DFT results

[r²SCAN] Mn₄S₃Se in Cm, #8 (remark: not the ground state): volume = 23.3 Å³/atom
[PET-OMat-S (machine-learned potential)] MgZnSi₂As₄ in Pc, #7: formation energy = -0.24 eV/atom
[r²SCAN] YBiV2O8 in I-4m2: density = 5.271 g/cm³, mean distance to the nearest neighbour = 1.820 Å, lattice constant a = 7.223 Å, lattice constant c = 6.374 Å, mean distance from Bi to its 8 nearest neighbours = 2.432 Å, mean distance from Y to its 8 nearest neighbours = 2.386 Å
[GGA-PBEsol] orthorhombic ZnGeN2 in Pna21 (remark: without LO-TO splitting): highest zone-center phonon frequency = 761 cm-1; vs experiment: highest zone-centre phonon = 785.9 cm⁻¹ (single crystal, polarized micro-Raman)
[GGA-PBEsol] In₄Al₂NAs₅ in Pm, #6, at the lattice parameters of In₄Al₂NP₅: lowest optical phonon at the zone centre (negative if imaginary) = 18.11 cm⁻¹
[r²SCAN] CdAl₄As₄S in R3m, #160, ε_biax = +0.5% in the (10-10) plane: energy relative to the unstrained cell = 0.523 meV/atom, mean in-plane stress, positive in tension = 0.715 GPa
[PET-OMat-S (machine-learned potential)] Sc₃RuGa₂Al₃ in P-62m, #189: formation energy = -0.65 eV/atom
[GGA-PBEsol] LaAuAs in P6₃/mmc, #194 (remark: without LO-TO splitting): highest zone-center phonon frequency = 199 cm-1